Computed values

compound, space group, case, theory, volume [Å³/atom], experiment
FSZn, No. 5, -, r²SCAN, 20, -
C3Ge2Si, Imm2, -, GFN1-xTB (tight binding), 12, -
NbO4Sb, No. 36, biaxially strained by +1.6% in the (001) plane, GGA-PBEsol, 14, unstrained NbO4Sb (Pna21): volume = 13.47 Å³/atom (diffraction)
CdGeS4Tl2, No. 121, -, SCAN+rVV10, 24, -
AlB3N3As, R3m, -, GFN1-xTB (tight binding), 9, -
HfN3Y2, No. 164, -, HSE, 13, -
F6SbTl, No. 166, -, GGA-PBEsol, 17, -
ordered Cd0.4Zn0.6S0.4Te0.6, No. 160, biaxially strained by +2.4% in the (0001) plane, N12, 28, -
InTa3, No. 65, -, r²SCAN, 19, -
Bi2O2Te, I4/mmm, -, TM, 20, -
Ge3SiSn2, No. 156, -, PET-OMat-S (machine-learned potential), 27, -
Y2Ir2Cu, Immm, -, HSE, 20, -